Task: estimate the SevenNet-0 (machine-learned potential) result for MnBaSb (space group P4/nmm, No. 129) (remark: not the ground state).
Answer: bulk modulus 33 GPa

Q: What does GGA-PBEsol give for NiMn7 (space group Pmmm, No. 47) (+4.5% isotropic strain within the (001) plane) (remark: doubtful)?
A: The lattice constant a is 2.583 Å, the lattice constant b is 5.162 Å, the lattice constant c is 6.626 Å, the density is 8.331 g/cm³, the mean distance to the nearest neighbour is 2.456 Å and the shortest distance from Ni to its first shell of neighbours is 2.476 Å.

Task: estimate the r²SCAN+rVV10 result for Sr2CuO2Cl2 (space group I4/mmm).
Answer: volume 17.4 Å³/atom
Experimentally, it has a volume of 17.63 Å³/atom (diffraction).

Task: estimate the r²SCAN+D3(BJ) result for C18H10Cl2O2S2 (space group P-1, No. 2) (pressure: 2 GPa) (remark: doubtful).
Answer: hole mass (harmonic mean over directions) 3.519 m_e

Task: estimate the PBEsol+SOC result for paramontroseite VO2.
Answer: calculated band gap 0.00 eV
As measured, VO2 (phase not stated) has a band gap of 0.67 eV (semiconducting state, below transition).

Q: What does r²SCAN give for SrMg4O5 (space group C2/m) (+1.5% biaxial strain in the (001) plane)?
A: The hole mass (harmonic mean over directions) is 0.961 m_e, the energy relative to the unstrained cell is 3.401 meV/atom and the mean in-plane stress, positive in tension is 3.250 GPa.

Task: estimate the r²SCAN result for Pb4Te2SSe (space group Cm, No. 8) (remark: doubtful: it relaxed to a cell whose proportions differ from the given one's by over 8%).
Answer: mean electron effective mass 0.46 m_e

Task: estimate the GGA-PBEsol result for MgGeSi2N4 (space group I-4).
Answer: calculated band gap 0.00 eV

Task: estimate the MN15-L result for InB3N3P (space group Amm2, No. 38) (pressure: 6 GPa).
Answer: calculated band gap 0.00 eV

Task: estimate the PET-OMat-S+D3(BJ) (machine-learned potential) result for InBiSe2Te (space group R-3m, No. 166).
Answer: bulk modulus 36 GPa

Task: estimate the LAK result for Ta3NbRu3Co (space group Amm2) (+4.5% shear strain between [100] and [001]) (remark: doubtful: the average over energy may be far from the value at the Fermi level itself, and can even change the other way).
Answer: density of states within about 0.2 eV of the Fermi level 0.728 states/eV per atom

Task: estimate the vdW-DF2 result for VMo2Se2Te4 (space group P3m1, No. 156) (+1% isotropic strain within the (0001) plane).
Answer: largest spin moment on one atom 1.209 μB, energy relative to the unstrained cell 1.914 meV/atom and mean in-plane stress, positive in tension 1.020 GPa

Q: What does r²SCAN give for CaRh3Ge2 (space group P6/mmm) (-3% uniaxial strain along [0001])?
A: The volume is 16.9 Å³/atom.

Task: estimate the GGA-PBEsol result for BaNaAs (space group P-62m, No. 189).
Answer: formation energy -0.86 eV/atom

Task: estimate the PET-OMat-S (machine-learned potential) result for GaIn5NAs5 (space group Cm, No. 8).
Answer: lowest optical phonon at the zone centre (negative if imaginary) 34.38 cm⁻¹

Q: What does HSE06+D3 give for AlGa7Te2Se6 (space group P3m1, No. 156) (pressure: 4 GPa)?
A: The lattice constant a is 3.756 Å, the lattice constant c is 30.88 Å, the density is 5.476 g/cm³, the mean distance to the nearest neighbour is 2.443 Å, the shortest distance from Se to its first shell of neighbours is 2.429 Å and the longest distance from Se to its first shell of neighbours is 2.448 Å.

Task: estimate the HSE06 result for LiCd3Ta2Pd18 (space group I4mm).
Answer: calculated band gap 0.00 eV

Q: What does BLYP give for OsKCsO4 (space group I-4, No. 82)?
A: The lowest optical phonon at the zone centre (negative if imaginary) is 59.34 cm⁻¹.

Q: What does r²SCAN give for Mn3N (space group P6_322, No. 182) (+0.8% isotropic strain within the (10-10) plane)?
A: The volume is 11.7 Å³/atom.

Q: What does HSE06 give for GdAuOSe (space group P4/nmm)?
A: The largest spin moment on one atom is 6.850 μB.

Q: What does r²SCAN give for Rh2MnTeO8 (space group P2/m, No. 10)?
A: The density of states within about 0.4 eV of the Fermi level is 0.323 states/eV per atom, the spin polarisation near the Fermi level is 40.21 % and the largest spin moment on one atom is 3.171 μB.

Task: estimate the TM result for Sn4PdPt (space group P4/mmm, No. 123).
Answer: density of states within about 0.2 eV of the Fermi level 0.367 states/eV per atom

Task: estimate the HSE06 result for SnTe2 (space group Pa-3, No. 205) (input geometry: Pbca) (remark: doubtful: it includes the strain energy of another functional's geometry).
Answer: energy relative to the pyrite structure 0.010 meV/atom

Task: estimate the GGA-PBEsol result for Y3PdCd2 (space group P-3m1).
Answer: volume 23.4 Å³/atom